Experimentally, unstrained MoP (P-6m2) has a band gap of 0 eV (a metal, no gap). We ran WC on WC-type molybdenum phosphide (under +4.5% shear between [0001] and [11-20]) and found that its calculated bandgap energy is 0.0 eV.

When unstrained MnGa4 (Im-3m) is measured, the band gap is 0 eV (a metal, no gap). We ran HSE06 on MnGa4 (Im-3m) ((111) in-plane biaxial strain of +2%, no out-of-plane cell relaxation) and found that its calculated bandgap energy is 0.0 eV.

In experiments on In0.4Ga0.6As (alloy, F-43m), the band gap is 0.9 eV (polycrystal, direct, n-type, extrapolated to 0 K, optical absorption). We ran HSE06 on ordered In0.4Ga0.6As (I-4m2) and found that its calculated bandgap energy is 0.8 eV.

We ran HSE06 on Sr3Sc2O7 (I4/mmm) (at the lattice parameters of Ba3Sc2O7) and found that its calculated bandgap energy is 0.0 eV.

When HfTh2O3I6 (Cm) is calculated with DD-RSH-CAM+SOC, the calculated bandgap energy is 2.1 eV.

When B7N4Sb3 (I-4m2) is calculated with HSEsol, the calculated bandgap energy is 0.0 eV.

When K2NaRhI4Br2 (C2/m) is calculated with DD-r2SCANH, the calculated bandgap energy is 3.3 eV.

When Al3PAs2 (I-4m2) (pressure: 2 GPa) is calculated with vdW-DF3-opt1, the calculated bandgap energy is 1.5 eV.